{"compound": "K2CuIrH6", "space_group": "P-3m1", "method": "PBEsol+SOC", "frequency of the lowest Γ-point optical mode (negative values denote imaginary frequencies) [1/cm]": -40.71}
{"compound": "Cu3Pt", "space_group": "No. 65", "method": "GGA-PBEsol", "EPC constant λ": 0.113, "electron mean free path at 300 K [nm]": 32.37}
{"compound": "indium niobate", "space_group": "No. 13", "system": "at 4 GPa", "method": "DD-RSH-CAM", "theoretical bandgap energy [eV]": 6.14}
{"compound": "CdSrOSe", "space_group": "No. 186", "method": "MACE-MPA-0 (machine-learned potential)", "formation energy [eV per atom]": -1.73}
{"compound": "CdMg3O4", "space_group": "No. 166", "method": "LDA", "average volume per atom [A^3/atom]": 10.0}
{"compound": "CuAgCa2P2", "space_group": "No. 187", "method": "PBEsol+D3", "formation energy [eV per atom]": -0.84}
{"compound": "CoRuZrSi2", "space_group": "No. 119", "method": "HSE", "frequency of the lowest Γ-point optical mode (negative values denote imaginary frequencies) [1/cm]": 128.4}
{"compound": "Mg3HgS2Te2", "space_group": "No. 156", "method": "HSEsol", "theoretical lowest direct bandgap [eV]": 1.282, "hole conductivity effective mass (directional harmonic mean) [m_0]": 0.285}
{"compound": "lanthanum yttrium oxide", "space_group": "No. 11", "method": "r²SCAN", "static k value": 12.4, "experiment": "LaYO3 (Pnma): static permittivity = 29 (film, La2O3 and Y2O3 combined 1:1)"}
{"compound": "GaSrPO", "space_group": "No. 156", "method": "r²SCAN", "theoretical bandgap energy [eV]": 2.17}
{"compound": "Hg2Cd3MgSe6", "space_group": "No. 156", "method": "HSE", "theoretical lowest direct bandgap [eV]": 0.796}
{"compound": "TaW5", "space_group": "Cmmm", "system": "at 6 GPa", "method": "EAM (force field)", "frequency of the lowest Γ-point optical mode (negative values denote imaginary frequencies) [1/cm]": 123.0}
{"compound": "Cs2PbF6", "space_group": "P-3m1", "system": "at 1.5 GPa", "method": "r2SCAN+rVV10", "average volume per atom [A^3/atom]": 18.3}
{"compound": "Pt3Ba2", "space_group": "No. 166", "method": "r2SCAN+SOC", "theoretical bandgap energy [eV]": 0.00}
{"compound": "LiCd2GaS4", "space_group": "I-42m", "system": "+1.5% biaxial strain in the (001) plane", "method": "r²SCAN", "remark": "without LO-TO splitting", "top zone-centre optical mode [1/cm]": 339}
{"compound": "AgKF2", "space_group": "No. 166", "method": "SevenNet-l3i5 (machine-learned potential)", "average volume per atom [A^3/atom]": 23.2}
{"compound": "SnTiO4", "space_group": "No. 109", "method": "RPA@r2SCAN", "enthalpy of mixing ΔH_mix from the P42/mnm end members SnO2 and TiO2 [meV per atom]": 38.72}
{"compound": "AlIn4As4Sb", "space_group": "No. 160", "system": "[1-100], [11-20] shear strain component = +1.5%", "method": "PET-MAD-S 1.6+D3(BJ) (machine-learned potential)", "E_strain [meV per atom]": 0.485, "shear stress [GPa]": 0.387}
{"compound": "SnPb5S6", "space_group": "No. 164", "method": "r²SCAN", "average volume per atom [A^3/atom]": 26.3}
{"compound": "InTe", "space_group": "Pnnm", "method": "PET-MAD-S 1.6 (machine-learned potential)", "remark": "doubtful: it relaxed to a cell whose proportions differ from the given one's by over 8%", "average volume per atom [A^3/atom]": 32.8, "experiment": "InTe (Fm-3m): volume = 29.22 Å³/atom (diffraction)"}
{"compound": "Pd2AgSn", "space_group": "Fm-3m", "method": "HSE", "formation energy [eV per atom]": -0.53}
{"compound": "Sr3Ba3P3ICl2", "space_group": "No. 8", "system": "(001) biaxial strain, ε = -2.4%", "method": "HSE", "theoretical lowest direct bandgap [eV]": 2.079, "E_strain [meV per atom]": 7.972, "mean in-plane stress σ_∥ (positive = tensile) [GPa]": -1.568}
{"compound": "IrPTe", "space_group": "P213", "method": "HSE", "average volume per atom [A^3/atom]": 18.2}
{"compound": "Zn2MgSeTe2", "space_group": "No. 156", "system": "uniaxial strain ε = +2.4% along [0001]", "method": "SCAN0", "theoretical bandgap energy [eV]": 2.24}
{"compound": "TaTl2FrO4", "space_group": "No. 121", "method": "GGA-PBEsol", "hole conductivity effective mass (directional harmonic mean) [m_0]": 0.754}
{"compound": "As2S2Te", "space_group": "R3m", "method": "r2SCAN+rVV10", "mass density [g cm⁻³]": 4.996, "avg. NN distance r_NN [Å]": 2.646, "unit cell dimension a [Å]": 3.763, "c-axis lattice parameter [Å]": 27.77, "⟨d⟩ from the As site to its 6 NNs [Å]": 2.675}
{"compound": "CuCa", "space_group": "No. 63", "method": "SevenNet-l3i5 (machine-learned potential)", "average volume per atom [A^3/atom]": 23.8}
{"compound": "AlGaPSb", "space_group": "No. 156", "method": "HSE", "theoretical lowest direct bandgap [eV]": 0.877, "hole conductivity effective mass (directional harmonic mean) [m_0]": 0.189}
{"compound": "W2NbC2N", "space_group": "No. 38", "method": "PET-OMAD-S (machine-learned potential)", "frequency of the lowest Γ-point optical mode (negative values denote imaginary frequencies) [1/cm]": 191.8}
{"compound": "2H-CuYO2", "system": "+1.6% strain along [0001], no Poisson relaxation", "method": "r2SCAN+D3(BJ)-ATM", "E_strain [meV per atom]": 3.483, "uniaxial stress (tension positive) [GPa]": 4.545}
{"compound": "CaGeF6", "space_group": "No. 148", "system": "lattice fixed to that of SrGeF6", "method": "r²SCAN", "remark": "without LO-TO splitting", "top zone-centre optical mode [1/cm]": 646}
{"compound": "Zr2ScN3", "space_group": "No. 71", "method": "PET-MAD-S 1.6 (machine-learned potential)", "G_VRH [GPa]": 151.9, "Hill Young's modulus E_H [GPa]": 370.2, "Hill-averaged Poisson ratio": 0.218, "longitudinal sound speed in the polycrystalline material [km/s]": 8.183, "transverse wave speed c_T in a polycrystalline solid [km/s]": 4.912, "elastic Debye temperature θ_D [K]": 709.8}